Calculated properties

We ran HSE12 on Ni4LaGe (Cmmm) and found that its computed Eg is 0.0 eV.
We ran optB88-vdW on AlMgY2 (P4/mmm) (in the unit cell of Y2ZnAl) and found that its computed Eg is 0.0 eV.
When Po3Se4S2 (P1) is calculated with HSE06+D3(BJ), the reciprocal of the direction-averaged inverse hole effective mass is 0.183 m_0, the maximum zone-centre vibrational frequency of the computational cell is 332.4 cm-1 and the mixing energy relative to PoSe2 and PoS2 in the C2/m structure is 8.495 meV/atom.
When Ni2CoFe (P4/mmm) (under biaxial strain of +2% in the (001) plane, other dimensions fixed) is calculated with hybrid DFT (HSE06), the lowest ω_opt(Γ) (< 0 if imaginary) is 186.8 cm-1.
When CdSnS3 (Pnma) is calculated with PBEsol+D3(BJ) (remark: doubtful: it includes the strain energy of another functional's geometry), the formation energy is -0.5 eV/atom.
We ran hybrid DFT (HSE06) on Cd3STe2 (Imm2) and found that its computed direct gap Eg,dir is 1.382 eV.
We ran DFT-PBEsol on NiPt (R-3m) (-0.5% (11-20) biaxial strain) and found that its density of states within about 0.2 eV of the Fermi energy is 1.471 states/eV per atom, its average Fermi velocity is 3.339 10⁵ m/s, its spin polarization near the Fermi level is -62.10 %, its highest spin magnetic moment among all atomic sites is 0.761 μB, its E_strain is 0.861 meV/atom and its average in-plane stress (tensile positive) is -2.171 GPa. Experiment gives unstrained Ni0.5Pt0.5 (alloy, Fm-3m) an ordered moment of 0.28 μB (for Ni, magnetic diffuse neutron scattering).
We ran DFT (r2SCAN) on In5P4Sb (Cm) and found that its volume per atom is 27 Å^3/atom.
We ran PET-MAD-S 1.6 (machine-learned potential) on ZrHfCN (I41md) and found that its G_VRH is 161.2 GPa, its isotropic Young's modulus in the Voigt–Reuss–Hill (VRH) scheme is 384.3 GPa, its elastic constant C11 is 493.7 GPa, its elastic constant C12 is 72.47 GPa, its elastic constant C13 is 67.75 GPa and its elastic constant C33 is 468.5 GPa.
When SnCd3Se4 (I-42m) (+1% axial strain in the [100] direction) is calculated with DFT (r2SCAN), the E_strain is 0.160 meV/atom and the uniaxial stress σ (positive in tension) is 0.168 GPa.
When Sn2Ti2TeS3Se4 (P1) is calculated with DFT-PBEsol, the formation energy is -0.5 eV/atom.
We ran DFT (r2SCAN) on TaMg4O5 (I4/m) and found that its crystallographic density Dx is 6.045 g/cm³, its mean distance to the closest neighbouring atom is 2.083 angstrom, its length of lattice vector a is 6.842 angstrom, its lattice parameter c is 4.204 angstrom and its ⟨dNN⟩ (Ta site, 6-fold coordination) is 2.220 angstrom.
We ran MS1 on NbZrSi2As2 (P4mm) and found that its computed Eg is 0.0 eV.
When CdLaSn (P63/mmc) is calculated with DFT-PBEsol, the incompressibility is 61 GPa.
When Ca4AsSbO (I4mm) is calculated with hybrid DFT (HSE06), the effective mass of electrons is 0.26 m_0.
When AlB2-type HfB2 (P6/mmm) is calculated with DFT-PBEsol (remark: doubtful), the intrinsic resistivity at 300 K is 5 micro-ohm cm. Measurements on HfB2 (P6/mmm) find a resistivity of 10 μΩ cm.
We ran r2SCAN+D3(BJ) on 1T-VSe2 (+1.6% (0001) biaxial strain) (remark: without LO-TO splitting) and found that its maximum zone-center phonon frequency (no LO-TO splitting) is 302 cm-1.
We ran HSE06+BSE on AlBN2 (P-4m2) (-0.75% (110) biaxial strain) and found that its n_BSE(589 nm) is 2.250.
We ran PET-OMAD-S (machine-learned potential) on TaNa3S2Se2 (Fmm2) and found that its volume per atom is 24 Å^3/atom.
When hexagonal YSi2 (uniaxial ε_[0001] = +1.6%, ε⊥ = 0) is calculated with SOGGA, the lowest ω_opt(Γ) (< 0 if imaginary) is 137.5 cm-1.
When Al4NP2Sb (P-4m2) is calculated with DFT (r2SCAN), the formation energy is -0.5 eV/atom.
We ran DFT-PBEsol on Al5Ti (C2/m) (in the unit cell of NiAl5) and found that its density of states within about 0.2 eV of the Fermi energy is 0.705 states/eV per atom.
We ran TASK on In4Sr3O9 (R3) (remark: doubtful) and found that its reciprocal of the direction-averaged inverse hole effective mass is 1.958 m_0.
We ran SevenNet-0 (machine-learned potential) on Ag2CaGeS4 (I222) and found that its G_VRH is 6.74 GPa, its isotropic Young's modulus in the Voigt–Reuss–Hill (VRH) scheme is 18.96 GPa, its VRH Poisson's ratio is 0.408, its aggregate compressional wave velocity VP is 3.184 km/s, its transverse elastic wave velocity in the polycrystal is 1.258 km/s and its Debye temperature from elastic wave velocities is 150.8 K.
We ran PET-OMAD-S (machine-learned potential) on Pt2LaGe2 (I4/mmm) (in the unit cell of LaFe2Ge2) (remark: without LO-TO splitting) and found that its maximum zone-center phonon frequency (no LO-TO splitting) is 326 cm-1.
We ran DFT (r2SCAN) on FeRu2Hf3 (P4/mmm) and found that its volume per atom is 16 Å^3/atom.
When WTaSe3S (Pm) is calculated with r2SCAN+D3(BJ), the volume per atom is 20 Å^3/atom.
We ran DFT (r2SCAN) on ZnMg2BeSeTe3 (Amm2) and found that its crystallographic density Dx is 4.364 g/cm³, its mean distance to the closest neighbouring atom is 2.509 angstrom, its length of lattice vector a is 4.233 angstrom, its b is 8.524 angstrom, its lattice parameter c is 12.33 angstrom and its ⟨dNN⟩ (Be site, 4-fold coordination) is 2.489 angstrom.
When Cd2HgSSe2 (P3m1) (in the unit cell of HgZn2SSe2) is calculated with r2SCAN+D3(BJ)+SOC, the computed direct gap Eg,dir is 0.504 eV.
When ZnHg2Se2Te (I-4m2) is calculated with PET-OMat-S (machine-learned potential), the lowest ω_opt(Γ) (< 0 if imaginary) is 18.21 cm-1.
We ran DFT-PBEsol on RbTlTe (R3m) and found that its effective mass of electrons is 0.36 m_0.
When CaBa4Te5 (R-3m) is calculated with DFT (LDA), the computed direct gap Eg,dir is 1.715 eV.